DFT results

Compound  Space group  Case  Theory  Remark  Result  measured
Cd2HgZnS4  R3m  uniaxially strained by +3% along [1-100], zero transverse strain  HSE06  -  lowest optical-branch frequency at the BZ center (negative for an imaginary mode) 30.00 cm^-1  -
Rb2NaIrCl6  Fm-3m  -  PBEsol  -  compression modulus 25 GPa  -
AuCu  R-3m  -  PET-OMAD-S (machine-learned potential)  -  atomic volume 14 Å3/atom  AuCu (P4/mmm): volume = 14.39 Å³/atom (diffraction)
defect zinc blende Si3P4  -  biaxial ε_∥ = +0.75%, (110) plane  HSE06  -  theoretical smallest valence-to-conduction band gap at the same k-point 1.108 eV  -
KGaGe  P6_3/mmc  -  r2SCAN  doubtful  lowest optical-branch frequency at the BZ center (negative for an imaginary mode) 44.05 cm^-1  -
BaAl2SiSn  P3m1  -  r²SCAN+SOC  -  mean density of states in a window of roughly ±0.2 eV centred on E_F 0.194 states/eV per atom  -
MgCdZn2S4  I-42m  -  r2SCAN  -  calculated density 3.788 g/cc; mean distance to the closest neighbouring atom 2.385 Å; a-axis length 5.550 Å; lattice constant c 11.26 Å; mean bond length between the S site and its 4 nearest neighbours 2.417 Å  -
GaAsSiS  P3m1  -  PBEsol on HSE06 bands with spin–orbit coupling  -  directionally averaged electron mobility at 300 K 65.83 cm²/Vs; electron mobility in the ab plane at 300 K 55.35 cm²/Vs; c-axis electron mobility at 300 K 86.81 cm²/Vs; Tr(μ_h)/3 at T = 300 K 156.1 cm²/Vs; μ_h in the basal plane at 300 K 52.87 cm²/Vs; hole mobility parallel to c at T = 300 K 362.5 cm²/Vs  -
ZrTi2Ga4  I4/mmm  -  r2SCAN  -  calculated density 6.683 g/cc; mean distance to the closest neighbouring atom 2.633 Å; a-axis length 6.525 Å; lattice constant c 5.438 Å; mean bond length between the Zr site and its 4 nearest neighbours 2.814 Å  -
Mg2Cd2SeTe3  Fmm2  -  LDA  -  atomic volume 32 Å3/atom  -
Ag2ZnSiO4  Pc  +1% uniaxial strain along [001], other dimensions held  PBEsol  -  theoretical smallest valence-to-conduction band gap at the same k-point 0.632 eV  -
MgYCuP2  P3m1  -  TASK  -  theoretical electronic band gap 0.7 eV  -